First-principles data

Q: What does DFT (PBEsol) give for Nb5Ru (C2/m)?
A: The lattice parameter a is 4.567 Å, the length of lattice vector b is 13.66 Å and the unit-cell parameter c is 3.214 Å.

Q: What does DFT (r2SCAN) give for Ti_Ta in Ta2Pd9Zn (P4/mmm) (1 in 8)?
A: The lattice parameter a is 3.916 Å, the unit-cell parameter c is 11.71 Å, the average distance from the impurity site to the 12 nearest atoms is 2.763 Å and the relative change in volume per atom is -0.252 %.

Task: estimate the DFT (r2SCAN) result for La_Y in YCuSe2 (P2_1/c) (1 in 8).
Answer: lattice parameter a 6.649 Å, length of lattice vector b 7.327 Å, unit-cell parameter c 7.083 Å, average distance from the impurity site to the 11 nearest atoms 3.191 Å and relative change in volume per atom 1.308 %

Q: What does DFT (r2SCAN) give for Cr_Fe in LiLa2FeO6 (R-3) (1 in 4) (remark: not the ground state)?
A: The lattice parameter a is 5.457 Å, the unit-cell parameter c is 13.10 Å, the average distance from the impurity site to the 6 nearest atoms is 1.855 Å and the relative change in volume per atom is 0.400 %.

Q: What does DFT (r2SCAN) give for Sr2ZnIn2 (C2/m)?
A: The lattice parameter a is 11.88 Å, the length of lattice vector b is 4.816 Å and the unit-cell parameter c is 12.01 Å.

Q: What does DFT (r2SCAN) give for Nb_Hf in YHfIr2 (P4/mmm) (1 in 8)?
A: The lattice parameter a is 3.204 Å, the average distance from the impurity site to the 8 nearest atoms is 2.734 Å and the relative change in volume per atom is -0.246 %.

Task: estimate the DFT (PBEsol) result for Mn_Mo (next to 6 Ge and 4 Si) in WMo2Ge3Si3 (Cm) (1 in 6).
Answer: lattice parameter a 8.587 Å, length of lattice vector b 3.239 Å, unit-cell parameter c 9.717 Å, average distance from the impurity site to the 10 nearest atoms 2.617 Å and relative change in volume per atom -1.063 %

Task: estimate the hybrid DFT (HSE06) result for Al2PSb (I-42d).
Answer: lattice parameter a 5.823 Å and unit-cell parameter c 11.55 Å

Q: What does DFT (r2SCAN) give for MgY2Rh4P3 (C222)?
A: The lattice parameter a is 5.541 Å, the length of lattice vector b is 5.541 Å and the unit-cell parameter c is 10.66 Å.

Task: estimate the hybrid DFT (HSE06) result for Cs2SO3 (P-3m1).
Answer: lattice parameter a 6.470 Å, unit-cell parameter c 7.943 Å, mass density 3.989 g/cc, nearest-neighbor distance averaged over all atoms 2.072 Å and average nearest-neighbor distance around S (CN = 3) 1.519 Å

Task: estimate the DFT (PBEsol) result for Br_Te (7-fold site) in CuAu2Te4 (C2/m) (1 in 16).
Answer: lattice parameter a 12.84 Å, length of lattice vector b 4.218 Å, unit-cell parameter c 7.399 Å, average distance from the impurity site to the 7 nearest atoms 3.125 Å and relative change in volume per atom 0.275 %

Q: What does hybrid DFT (HSE06) give for MgAl2Se4 (P-42m)?
A: The lattice parameter a is 5.460 Å and the unit-cell parameter c is 5.956 Å.

Q: What does HSE06+D3 give for SnSSe (P2/m)?
A: The lattice parameter a is 6.283 Å, the length of lattice vector b is 3.733 Å, the unit-cell parameter c is 12.91 Å, the mass density is 5.038 g/cc, the nearest-neighbor distance averaged over all atoms is 2.606 Å and the cell angle beta (conventional cell) is 90.61 degrees.

Task: estimate the DFT (PBEsol) result for strontium zinc oxide (SrZnO2) (Pna2_1).
Answer: lattice parameter a 6.245 Å, length of lattice vector b 7.192 Å, unit-cell parameter c 5.517 Å, mass density 4.960 g/cc, nearest-neighbor distance averaged over all atoms 2.060 Å and separation of the closest pair of atoms 1.950 Å

Task: estimate the DFT (r2SCAN) result for Y3Ni8Ga (Cm).
Answer: lattice parameter a 8.594 Å, length of lattice vector b 4.962 Å and unit-cell parameter c 8.565 Å

Task: estimate the hybrid DFT (HSE06) result for Sr2Bi2O2Te3 (C2/m).
Answer: lattice parameter a 14.46 Å, length of lattice vector b 4.284 Å, unit-cell parameter c 9.752 Å, mass density 6.520 g/cc, nearest-neighbor distance averaged over all atoms 2.521 Å and cell angle beta (conventional cell) 121.8 degrees

Task: estimate the DFT (r2SCAN) result for Hg2Zn5Se2Te5 (P1).
Answer: lattice parameter a 4.314 Å, length of lattice vector b 7.491 Å and unit-cell parameter c 12.96 Å

Q: What does DFT (r2SCAN) give for Mg_Cd (site 5 of 6) in Cd6SSe2Te3 (Cm) (1 in 18)?
A: The lattice parameter a is 16.47 Å, the length of lattice vector b is 4.452 Å, the unit-cell parameter c is 10.58 Å, the average distance from the impurity site to the 4 nearest atoms is 2.590 Å and the relative change in volume per atom is -0.497 %.

Q: What does r²SCAN+D3(BJ) give for Nb_Ta in ZrTaSe2Te2 (P-3m1) (25% Nb)?
A: The lattice parameter a is 3.734 Å, the unit-cell parameter c is 12.97 Å, the average distance from the impurity site to the 6 nearest atoms is 2.807 Å and the relative change in volume per atom is -0.114 %.

Q: What does DFT (PBEsol) give for NaErCl4 (P2/c)?
A: The lattice parameter a is 6.295 Å, the length of lattice vector b is 7.543 Å, the unit-cell parameter c is 6.804 Å, the mass density is 3.416 g/cc, the nearest-neighbor distance averaged over all atoms is 2.599 Å and the cell angle beta (conventional cell) is 92.61 degrees.
In experiments on it, a = 6.322, b = 7.598, c = 6.742 Å (on the paper's own axes).

Task: estimate the DFT (r2SCAN) result for Rh_Zn (site 2 of 3) in 6H-zinc sulfide (1 in 18).
Answer: lattice parameter a 3.810 Å, unit-cell parameter c 18.71 Å, average distance from the impurity site to the 4 nearest atoms 2.380 Å and relative change in volume per atom 0.372 %

Q: What does DFT (r2SCAN) give for Al_Si (site 4 of 7) in GeSi7C7Sn (P3m1) (1 in 21)?
A: The lattice parameter a is 3.212 Å, the unit-cell parameter c is 21.67 Å, the average distance from the impurity site to the 3 nearest atoms is 2.022 Å and the relative change in volume per atom is 0.685 %.

Q: What does DFT (r2SCAN) give for Zn_Pt in Pt4Ag5 (I4/mmm) (1 in 12)?
A: The lattice parameter a is 8.555 Å, the unit-cell parameter c is 3.986 Å, the average distance from the impurity site to the 12 nearest atoms is 2.816 Å and the relative change in volume per atom is -0.408 %.

Q: What does hybrid DFT (HSE06) give for ScSe2 (C2/m)?
A: The lattice parameter a is 14.31 Å, the length of lattice vector b is 3.882 Å, the unit-cell parameter c is 5.373 Å, the mass density is 4.586 g/cc, the nearest-neighbor distance averaged over all atoms is 2.578 Å and the cell angle beta (conventional cell) is 100.1 degrees.

Task: estimate the DFT (r2SCAN) result for W_Zr in MgZr2As2 (P4/mbm) (1 in 12).
Answer: lattice parameter a 7.326 Å, unit-cell parameter c 3.565 Å, average distance from the impurity site to the 13 nearest atoms 3.036 Å and relative change in volume per atom -1.616 %

Q: What does DFT (r2SCAN) give for Mn_Cu in Cu3Sn (P6_3/mmc) (5.56% Mn)?
A: The lattice parameter a is 5.540 Å, the unit-cell parameter c is 4.278 Å, the average distance from the impurity site to the 12 nearest atoms is 2.726 Å and the relative change in volume per atom is 1.197 %.

Q: What does DFT (r2SCAN) give for Pd_Si in Ti3SiO8 (P2/m) (1 in 4)?
A: The lattice parameter a is 4.520 Å, the length of lattice vector b is 2.904 Å, the unit-cell parameter c is 9.068 Å, the average distance from the impurity site to the 6 nearest atoms is 1.987 Å and the relative change in volume per atom is 1.750 %.

Task: estimate the rVV10 result for AgHS (Aem2).
Answer: lattice parameter a 4.797 Å, length of lattice vector b 7.525 Å and unit-cell parameter c 6.264 Å

Q: What does DFT (r2SCAN) give for In_Mo in molybdenum diphosphide (MoP2) (Cmc2_1) (1 in 12)?
A: The lattice parameter a is 3.205 Å, the length of lattice vector b is 11.27 Å, the unit-cell parameter c is 5.027 Å, the average distance from the impurity site to the 7 nearest atoms is 2.676 Å and the relative change in volume per atom is 2.495 %.

Task: estimate the DFT (r2SCAN) result for MoPd3 (I4/mmm).
Answer: lattice parameter a 3.851 Å and unit-cell parameter c 8.009 Å

Task: estimate the DFT (r2SCAN) result for Zn_Nb in fergusonite yttrium niobate (C2/c) (1 in 4).
Answer: lattice parameter a 7.032 Å, length of lattice vector b 10.98 Å, unit-cell parameter c 5.103 Å, average distance from the impurity site to the 4 nearest atoms 1.961 Å and relative change in volume per atom 0.285 %

Task: estimate the DFT (r2SCAN) result for Ga_Al (6-fold site) in CaY2Cu2Al7 (R-3m) (1 in 28).
Answer: lattice parameter a 5.508 Å, unit-cell parameter c 25.39 Å, average distance from the impurity site to the 6 nearest atoms 2.768 Å and relative change in volume per atom -0.147 %